Computed values

Compound	Symmetry	System	Functional	Result	experimental value
La2Pd4Ga3Si	P-4m2	-	DFT-r2SCAN	unit-cell parameter a 4.408 Å; c lattice constant 9.939 Å; crystal density 8.089 g/cm³; average nearest-neighbor distance ⟨dNN⟩ 2.673 Å	-
C4H6O2	Fdd2	-	HSE06+D3	unit-cell parameter a 7.599 Å; unit-cell edge length b 27.06 Å; c lattice constant 4.237 Å; crystal density 1.312 g/cm³; average nearest-neighbor distance ⟨dNN⟩ 1.078 Å; d_min(H–first shell) 0.992 Å	-
Hf2ZrO	Cc	-0.5% biaxial strain in the (001) plane	DFT-r2SCAN	unit-cell parameter a 9.636 Å; unit-cell edge length b 5.583 Å; c lattice constant 6.075 Å; crystal density 11.13 g/cm³; average nearest-neighbor distance ⟨dNN⟩ 2.243 Å; d_min(O–first shell) 2.231 Å	-
Zr5Ru4Co	P4/mmm	at 6 GPa	DFT-r2SCAN	unit-cell parameter a 3.222 Å; c lattice constant 15.91 Å; crystal density 9.240 g/cm³; average nearest-neighbor distance ⟨dNN⟩ 2.772 Å; d_min(Zr–first shell) 2.736 Å; longest Zr–neighbour distance in the first coordination sphere 3.222 Å	-
Na2TlFeO4	P2/m	-	DFT-r2SCAN	unit-cell parameter a 5.573 Å; unit-cell edge length b 3.205 Å; c lattice constant 5.693 Å; crystal density 6.393 g/cm³; average nearest-neighbor distance ⟨dNN⟩ 2.182 Å; β angle of the conventional unit cell 109.0 degrees	-
Nb8Fe	Fmmm	at 2 GPa	DFT-r2SCAN	unit-cell parameter a 4.555 Å; unit-cell edge length b 9.756 Å; c lattice constant 13.70 Å; crystal density 8.719 g/cm³; average nearest-neighbor distance ⟨dNN⟩ 2.732 Å; d_min(Fe–first shell) 2.734 Å	-
Ge3SeTe2	P-3m1	-	DFT-r2SCAN	unit-cell parameter a 4.144 Å; c lattice constant 10.10 Å; crystal density 6.104 g/cm³; average nearest-neighbor distance ⟨dNN⟩ 2.906 Å	-
Mg3SnSi2O8	C2/m	-	DFT-HSE06	unit-cell parameter a 11.78 Å; unit-cell edge length b 5.825 Å; c lattice constant 4.952 Å; crystal density 3.689 g/cm³; average nearest-neighbor distance ⟨dNN⟩ 1.779 Å; β angle of the conventional unit cell 95.15 degrees	-
Ti2TaC	P63/mmc	at 10 GPa	DFT-r2SCAN	unit-cell parameter a 2.951 Å; c lattice constant 14.39 Å; crystal density 8.837 g/cm³; average nearest-neighbor distance ⟨dNN⟩ 2.297 Å; d_min(Ti–first shell) 2.082 Å; longest Ti–neighbour distance in the first coordination sphere 2.082 Å	-
CsCl-type TiAu	-	at 2.5 GPa	DFT-r2SCAN	unit-cell parameter a 3.241 Å; crystal density 11.94 g/cm³; average nearest-neighbor distance ⟨dNN⟩ 2.807 Å; d_min(Ti–first shell) 2.807 Å; longest Ti–neighbour distance in the first coordination sphere 2.807 Å; volume change -1.631 %	TiAu (Pm-3m) at ambient pressure: a = 3.254 Å (diffraction)
La2AgP2O	C2/m	-	DFT-PBEsol	unit-cell parameter a 14.94 Å; unit-cell edge length b 4.307 Å; c lattice constant 10.11 Å; crystal density 6.313 g/cm³; average nearest-neighbor distance ⟨dNN⟩ 2.380 Å; β angle of the conventional unit cell 131.4 degrees	-
rock-salt GeS	Fm-3m	-	DFT-r2SCAN	unit-cell parameter a 5.387 Å; crystal density 4.447 g/cm³; average nearest-neighbor distance ⟨dNN⟩ 2.694 Å	GeS (amorphous): density = 3.31 g/cm³ (freshly precipitated powder)